First-principles data

hexagonal NiSn (space group P63/mmc, No. 194), under uniaxial strain of -0.75% in the [0001] direction by DFT-r2SCAN -> D(E) averaged from about 0.2 eV below to about 0.2 eV above EF 0.488 states/eV per atom, average vF 7.487 10⁵ m/s, elastic strain energy 0.436 meV per atom, uniaxial normal stress (compression negative) -1.108 GPa
orthorhombic VWIrAu (space group Pmmm, No. 47) by DFT-r2SCAN -> D(E) averaged from about 0.2 eV below to about 0.2 eV above EF 0.625 states/eV per atom, average vF 4.115 10⁵ m/s, unscreened plasma energy averaged over polarisation directions 5.201 eV, direction-averaged ρλ 10.26 10⁻¹⁶ Ω m²
cubic TiIr7 (space group Fm-3m, No. 225), -2% (001) biaxial strain by HISS+SOC -> D(E) averaged from about 0.2 eV below to about 0.2 eV above EF 0.593 states/eV per atom, elastic strain energy 25.09 meV per atom, mean in-plane stress σ∥ (positive = tensile) -15.11 GPa
monoclinic CuPtAg4 (space group C2/m, No. 12) by optB86b-vdW -> D(E) averaged from about 0.2 eV below to about 0.2 eV above EF 0.315 states/eV per atom
orthorhombic HfNb3C4 (space group Cmmm, No. 65) by DFT-PBEsol -> D(E) averaged from about 0.2 eV below to about 0.2 eV above EF 0.348 states/eV per atom, Hill-averaged shear modulus GH 211.8 GPa, E_Hill 515.4 GPa, ν (Hill average) 0.217, isotropic aggregate VP 7.937 km s⁻¹, transverse wave speed cT in a polycrystalline solid 4.773 km s⁻¹
cubic W (space group Im-3m, No. 229), under uniaxial strain of +0.75% in the [110] direction by DFT-PBEsol -> D(E) averaged from about 0.2 eV below to about 0.2 eV above EF 0.466 states/eV per atom, average vF 8.173 10⁵ m/s, unscreened plasma energy averaged over polarisation directions 7.733 eV, direction-averaged ρλ 8.056 10⁻¹⁶ Ω m², elastic strain energy 1.033 meV per atom, uniaxial normal stress (compression negative) 2.820 GPa [lab value: W (Im-3m): product of resistivity and mean free path = 10.1 10⁻¹⁶ Ω m² (film, by Fuchs' model, Fuchs-Sondheimer fit of resistivity against thickness); unstrained W (Im-3m): plasma energy = 6.4 eV]
Mn2AlB2 MAB phase (space group Cmmm, No. 65), +2% (001) biaxial strain by r²SCAN+rVV10 -> D(E) averaged from about 0.2 eV below to about 0.2 eV above EF 0.346 states/eV per atom, near-EF spin polarization 41.58 %, largest on-site spin moment 0.584 Bohr magnetons [lab value: unstrained Mn2AlB2 (Cmmm): ordered moment = 0.71 μB (for Mn, 1.6 K, neutron powder diffraction)]
β-NiMn, under uniaxial strain of -1.6% in the [110] direction by HSEsol -> D(E) averaged from about 0.2 eV below to about 0.2 eV above EF 0.129 states/eV per atom, near-EF spin polarization 99.99 %, largest on-site spin moment 4.021 Bohr magnetons, elastic strain energy 1.939 meV per atom, uniaxial normal stress (compression negative) -3.648 GPa
rhombohedral Sc2GeSe (space group R-3m, No. 166), cell parameters taken from Sc2GeS by DFT-PBEsol -> D(E) averaged from about 0.2 eV below to about 0.2 eV above EF 0.266 states/eV per atom, average vF 5.062 10⁵ m/s, unscreened plasma energy averaged over polarisation directions 3.165 eV, basal-plane Drude plasma energy ħω_p 3.381 eV, Drude ħω_p (c-axis component) 2.681 eV, direction-averaged ρλ 27.60 10⁻¹⁶ Ω m²
YMoB4 (space group P6/mmm) by DFT-HSE06 -> D(E) averaged from about 0.2 eV below to about 0.2 eV above EF 0.235 states/eV per atom
tetragonal SrAuIn2Ge (space group I4mm, No. 107), +1% [110] uniaxial strain, lateral dimensions fixed by DFT-HSE06 -> D(E) averaged from about 0.2 eV below to about 0.2 eV above EF 0.221 states/eV per atom, elastic strain energy 0.704 meV per atom, uniaxial normal stress (compression negative) 0.913 GPa
L10 VPt, -1% (001) biaxial strain by WC -> D(E) averaged from about 0.2 eV below to about 0.2 eV above EF 0.678 states/eV per atom, average vF 4.743 10⁵ m/s, elastic strain energy 4.745 meV per atom, mean in-plane stress σ∥ (positive = tensile) -5.734 GPa